## Cu3AuSn (No. 198)
DFT (r2SCAN) results
energy of formation: 0.12 eV per atom

## SrGa2Br6 (No. 146)
vdW-DF-cx results
net moment: 0.00 μB per atom

## ZrRh2SnSb2 (P-4m2), (001) surface
RPBE results
adsorption energy of H by RPBE: 0.01 eV

## ReB (No. 164)
DFT (r2SCAN) results
volume: 10.5 Å³ per atom

## Ca4Mg5V6O24 (No. 98)
hybrid DFT (HSE06) results
theoretical least direct gap: 4.92 eV
density: 3.41 g/cm³
energy above competing phases: 15 meV/atom

## Rh2InSn2 (No. 164)
DFT (r2SCAN) results
shear modulus: 50 GPa
Young's modulus: 132 GPa

## tetragonal Cu3AsS4
r²SCANh results
volume: 18.1 Å³ per atom
observed: Cu3AsS4 (Pmn21): volume 18.37 Å³/atom (diffraction)

## NbGaSi (Cmcm), (010) surface
DFT (r2SCAN) results
remark: on (010), next to Nb and Si
energy of H2's fragments side by side in r2SCAN: 0.32 eV

## AgPaO3 (No. 62)
DFT (r2SCAN) results
density: 8.74 g/cm³
energy above competing phases: 21 meV/atom
cohesive energy: 6.27 eV/atom

## (100) TiW7 surface (No. 123)
the study of adsorption in HSE06 (starting from r²SCAN's structures) results
adsorption energy of H by HSE06: -1.16 eV

## (311) R-Nb2O5 surface
DFT (r2SCAN) results
surface energy: 0.61 J/m²

## (101) Na2HfTe3 surface (No. 15)
the study of adsorption in HSE06+D4 (starting from r²SCAN+rVV10's structures) results
adsorption energy of CO by HSE06+D4: -0.66 eV

## Cd4ZnO5 (R3m), Na on Cd's site
r²SCAN, against HSE06's band edges results
defect's donor level, below the conduction-band bottom: 0.81 eV
defect's deepest level, from the nearer band edge: 0.27 eV
dopant acceptor level above the valence-band top: 0.27 eV

## Sc3Bi2Br2 (No. 166)
r²SCAN+D4 results
volume: 27.6 Å³ per atom

## KBiTe2 (Fd-3m)
DFT (r2SCAN) results
energy of formation: -0.72 eV per atom

## TaVO5 (No. 62)
r²SCAN+U+rVV10 results
volume: 16.4 Å³ per atom
observed: volume 16.19 Å³/atom (diffraction)

## Ba9Pd6O2 (No. 146)
DFT (r2SCAN) results
volume: 30.3 Å³ per atom

## NaBa3SiS3 (No. 50)
DFT (r2SCAN) results
energy of formation: -1.81 eV per atom

## (101) Tl2Ba3O6 surface (No. 139)
DFT (r2SCAN) results
surface energy: 0.58 J/m²

## Ba2BeSiO2N2 (No. 53)
r²SCAN+rVV10 results
shear modulus: 39 GPa
Young's modulus: 104 GPa

## MgRhCd (Cmcm)
DFT (LDA) results
volume: 15.8 Å³ per atom

## Mn4Rh3Pd2Cd3 (No. 123)
DFT (r2SCAN) results
largest atomic moment: 4.03 μB
magnetisation: 0.00 T
size of the spin polarisation at Fermi level: 0.00 %
lead of parallel spins over the best other order: -17 meV per magnetic atom

## Li10Co(AsO4)4 (No. 6)
r²SCAN+U results
net moment: 0.00 μB per atom

## Cs2H (No. 164)
r²SCAN+rVV10 results
density: 2.82 g/cm³
cohesive energy: 1.42 eV/atom
states at Fermi level: 0.436 per eV per atom

## Sr2TaN3 (No. 36)
DFT (r2SCAN) results
shear modulus: 33 GPa
Young's modulus: 88 GPa

## Se16O31 (P1)
r²SCAN+rVV10 results
net moment: 0.00 μB per atom

## SiB3 (Imma), (110) surface
DFT (r2SCAN) results
ionization potential: 5.06 eV

## W3Te2Se4 (No. 8)
r²SCAN+rVV10 results
energy of formation: -0.42 eV per atom

## (100) kesterite Cu2CdSnS4 surface
the study of adsorption in HSE06+D4 (starting from r²SCAN+rVV10's structures) results
adsorption energy of O by HSE06+D4: 0.71 eV
adsorption energy of S by HSE06+D4: -0.95 eV
adsorption energy of O less that of S by HSE06+D4: 1.66 eV

## CaRuSb (P4/nmm)
DFT (r2SCAN) results
density: 6.34 g/cm³
energy above competing phases: 113 meV/atom
cohesive energy: 4.27 eV/atom
states at Fermi level: 0.64 per eV per atom

## Al8NbMo3N16H8 (No. 25)
DFT (r2SCAN) results
largest atomic moment: 0.24 μB
magnetisation: 0.00 T
size of the spin polarisation at Fermi level: 0.00 %
lead of parallel spins over the best other order: -15 meV per magnetic atom

## Ni2Si (Pnma), (100) surface, no spin
DFT (r2SCAN) results
surface energy: 1.96 J/m²